How well do first-principles methods describe BaEr2CoO5 (Pnma)?

### Volume
| source | value | notes |
|---|---|---|
| r2SCAN+U | 13.44 Å³/atom | calculated |
| lab | 13.63 Å³/atom | diffraction |